DFT results

formula & space group & case & observed & method & volume [Å³/atom] \\
\hline
ordered Pd$_2$Ge$_{0.5}$Si$_{0.5}$ & P-6m2 & - & - & PET-OMat-S (machine-learned potential) & 14.9 \\
SnPbSi & P3m1 & - & - & PBE & 32.6 \\
TiVO4 & Pmc21 & +1% biaxial strain in the (001) plane & - & PBE & 16.7 \\
Hf$_2$ZrS$_6$ & P-3m1 & - & - & LDA & 20.7 \\
B2 NiZn & - & - & volume 12.30 Å³/atom (diffraction) & PBEsol & 11.5 \\
potassium metaniobate (KNbO$_3$) & Amm2 & +1% uniaxial strain along [100] & unstrained KNbO3 (Amm2): volume 12.94 Å³/atom (diffraction) & PBE & 13.5 \\
cubic titanium(IV) oxide & Fm-3m & - & TiO2 (P42/mnm): volume 10.41 Å³/atom (diffraction) & PBEsol & 9.1 \\
PtGeSi & I-4m2 & - & - & PBEsol & 16.7 \\
PtCo$_3$GeS$_2$ & R-3m & - & - & MACE-MPA-0 (machine-learned potential) & 14.2 \\
Ta$_3$Ni$_2$Si & Fd-3m & at 10 GPa & - & MACE-MPA-0 (machine-learned potential) & 14.0 \\
Ta$_2$NbWSe$_8$ & P2/m & - & - & PW91 & 22.1 \\
PbHgS2 & R-3m & at 4 GPa & - & r2SCAN & 22.4 \\
PtNi7Si8 & Cm & - & - & PBE & 12.6 \\
Na$_2$PtC$_2$ & P-3m1 & - & - & SevenNet-0 (machine-learned potential) & 18.8 \\
ZrFe$_6$Al$_6$ & Immm & - & - & PBE & 13.7 \\
Pt$_4$AgAuIn$_2$ & P4/mmm & - & - & PBE & 17.2 \\
NbWS$_3$Se & P3m1 & - & - & GFN1-xTB (tight binding) & 17.0 \\
L11 NiCu & - & - & - & PBE & 11.3 \\
ordered AlP$_{0.875}$As$_{0.125}$ & Pmm2 & +2% uniaxial strain along [010] & - & PBEsol & 21.0 \\
ordered Ge$_{0.75}$Sn$_{0.25}$ & P-4m2 & -1.2% uniaxial strain along [110] & - & LDA & 24.4 \\
NaAg$_2$BiTe$_4$ & I-42m & - & - & PBEsol & 35.0 \\
Li$_2$HSCl & Imma & - & - & PBEsol & 18.5 \\
MnNiP & P-62m & - & - & TPSS & 11.1 \\
Pb2SnTiO6 & I4/m & - & - & PBE & 13.2 \\